Calculated properties

## SnIn2 (Fm-3m)
SevenNet-0 (machine-learned potential) results
formation enthalpy: -0.01 eV per atom

## SrCd2F6 (P-3m1)
SevenNet-l3i5 (machine-learned potential) results
formation enthalpy: -2.81 eV per atom

## Mg3Sn2O7 (Cmc21)
MACE-MPA-0 (machine-learned potential) results
formation enthalpy: -2.28 eV per atom

## ordered Cd0.2Hg0.8Se (I-4m2)
PBEsol results
formation enthalpy: -0.27 eV per atom

## TaTi3Si4 (Pmmm)
PBEsol results
formation enthalpy: -0.53 eV per atom

## CsAgPb2Br6 (P4/mmm)
PET-OMAD-S (machine-learned potential) results
formation enthalpy: -0.84 eV per atom

## ordered CdSn0.5Si0.5N2 (Pc)
MACE-MPA-0 (machine-learned potential) results
formation enthalpy: -0.17 eV per atom

## NaCl-type VH
AM05 results
formation enthalpy: -0.27 eV per atom

## Rh3PtNi2Al6 (P4mm)
PET-OMat-S (machine-learned potential) results
formation enthalpy: -0.90 eV per atom

## cubic perovskite CsPbI3
PBE results
formation enthalpy: -1.14 eV per atom
measured: CsPbI3 (Pnma): formation enthalpy = -538.9 kJ/mol (solution calorimetry in DMSO)

## In2GaAs2Sb (P3m1)
PET-MAD-S 1.6 (machine-learned potential) results
formation enthalpy: -0.29 eV per atom

## LiLaMnO4 (P4/nmm)
PBE+U results
formation enthalpy: -2.67 eV per atom